Computed values

With DFT-r2SCAN, we obtain for Nb3Pd7Te2 (space group P-4m2) a magnetic moment of 0.00 Bohr magnetons per atom.
Calculations on a neutral O vacancy in Ca11Al14O32 (space group C2) (O-rich) with DFT-r2SCAN yield a ΔEf of 5.96 eV.
Calculations on scandium sesquioxide (space group Pbcn) with DFT-HSE06 yield an atomic volume of 11.2 Å³ per atom. As measured, Sc2O3 (Ia-3) has a volume of 11.96 Å³/atom (diffraction).
Calculations on ordered Mg2.875Hg0.125N2 (space group P1) with r²SCANh yield a magnetic moment of 0.00 Bohr magnetons per atom.
Calculations on B4LaW (space group Pbam) with r²SCAN+rVV10 yield a K0 of 206 GPa.
Calculations on the (111) facet of BeTe4Y2 (space group Pnma) with r²SCAN+rVV10 yield a γ_surf of 0.58 J m⁻².
With DFT-r2SCAN, we obtain for Fe3Ga3Mn2 (space group Pmmm) an atomic volume of 12.9 Å³ per atom.
Calculations on hexagonal Mn3Sn (space group P63/mmc) with DFT-r2SCAN yield a ρ_calc of 7.14 g/cm³, an energy above the lowest-energy combination of other phases of 17 meV atom⁻¹, an energy of cohesion of 3.28 eV per atom and a N(EF) of 0.72 per eV per atom.
With r²SCAN+rVV10, we obtain for CsGe3Ni3 (space group P-3m1) a ρ_calc of 5.19 g/cm³, an energy above the lowest-energy combination of other phases of 105 meV atom⁻¹, an energy of cohesion of 4.15 eV per atom and a N(EF) of 0.46 per eV per atom.
With DFT-r2SCAN, we obtain for AsSi2TeTi2 (space group P4mm) a ρ_calc of 5.74 g/cm³, an energy above the lowest-energy combination of other phases of 52 meV atom⁻¹, an energy of cohesion of 4.62 eV per atom and a N(EF) of 0.35 per eV per atom.
With spin-polarised G0W0 from r²SCAN, we obtain for AlAsNiO5 (space group C2/c) (start: r²SCAN) a r²SCAN-based G₀W₀ offset of the lowest unoccupied d level above the conduction band edge of 0.00 eV.
With r²SCAN+rVV10, we obtain for the (11-20) facet of GeTe2Zn (space group P3m1) an E_vac − E_VBM of 5.10 eV.
Calculations on Ba2MnPt2 (space group P-3m1) with r²SCAN+rVV10 yield a spontaneous magnetization of 0.00 T, an absolute DOS spin polarization at EF of 0.00 % and an energy of the lowest non-ferromagnetic order relative to the ferromagnetic state of -162 meV per magnetic atom.
Calculations on the (011) facet of AlF7Hf (space group Pnma) with DFT-r2SCAN yield a γ_surf of 0.83 J m⁻².
Calculations on the (131) facet of Ca24Mg7O32Pt (space group Fmmm) with DFT-r2SCAN yield a γ_surf of 1.16 J m⁻².
With DFT-r2SCAN, we obtain for Cu2Se3Si (space group Cc) a ρ_calc of 5.26 g/cm³, an energy above the lowest-energy combination of other phases of 17 meV atom⁻¹ and an energy of cohesion of 3.70 eV per atom. Experiment gives it a density of 5.237 g/cm³ (β, monoclinic, X-ray density).
With DFT-r2SCAN, we obtain for NaO24TcY11Zr3 (space group P1) a K0 of 142 GPa.
Calculations on Li2PdSn (space group F-43m) with r²SCAN+rVV10 yield a K0 of 75 GPa.
With DFT-HSE06, we obtain for Zn4GeS6 (space group I-42d) an atomic volume of 20.9 Å³ per atom.
With r²SCAN (on a learned potential's structures, which DFT didn't relax again where its forces were small, with any size correction from that potential's own relaxations), we obtain for Mg23O24Sr (space group Cmmm) (ion: H, by: interstitial, directions: 1) a diffusion barrier of interstitial hydrogen along the most favourable path of 0.1 eV.
With DFT-r2SCAN, we obtain for AuInO2 (space group P63/mmc) a Wulff-averaged surface energy of 0.99 J m⁻², a relative area of the most exposed facet family in the Wulff construction of 66 %, a flatness of the equilibrium crystal shape of 1, an elongation of the Wulff polyhedron of 1.67, an ECS sphericity of 0.90 and a formation energy ΔEf for a 5 nm crystallite of -1.048 eV per atom.
With DFT-r2SCAN, we obtain for BiV2O4 (space group Cc) a ρ_calc of 5.82 g/cm³, an energy above the lowest-energy combination of other phases of 84 meV atom⁻¹, an energy of cohesion of 5.47 eV per atom and a N(EF) of 0.19 per eV per atom.
Calculations on Sr2IrO4 (space group Cmce) with SCAN yield a magnetic moment of 0.00 Bohr magnetons per atom. When Sr2IrO4 (I41/acd) is measured, the saturation moment per atom is 0.0071 μB (polycrystal, 5 K, weak ferromagnet, moment at 70 kOe, vibrating sample magnetometer).
With r²SCANh, we obtain for a neutral oxygen vacancy defect (v_O) in HfMnO3 (space group R3c) (O-rich) a ΔEf of 6.55 eV.
Calculations on the (11-21) facet of Ba2HgPd9 (space group P-6m2) with r²SCAN+rVV10 (remark: perhaps lowered by a distortion) yield a γ_surf of 1.42 J m⁻².
Calculations on Ga2AlN3 (space group Imm2) with DFT-r2SCAN yield an atomic volume of 11.1 Å³ per atom.
With DFT-r2SCAN, we obtain for the (11-23) facet of As7Cs4Cu12O32Rb8Sb (space group R3m) (remark: may be polar) a γ_surf of 0.56 J m⁻².
With rev-vdW-DF2, we obtain for bismuth selenide iodide (space group P321) a magnetic moment of 0.00 Bohr magnetons per atom.
Calculations on molybdenum tetraboride (space group P63/mmc) with r²SCAN+rVV10 yield a magnetic moment of 0.00 Bohr magnetons per atom.
Calculations on Al17Gd8Lu4N3O45Si3 (space group P1) with DFT-r2SCAN yield a shear modulus μ of 112 GPa and a tensile modulus of 280 GPa.
Calculations on GeTe4Tl2Zn (space group I-42m) with r²SCAN+rVV10 yield a magnetic moment of 0.00 Bohr magnetons per atom.
Calculations on the (110) facet of PdPtS2 (space group P42/m) with r²SCAN+rVV10 yield a γ_surf of 1.31 J m⁻².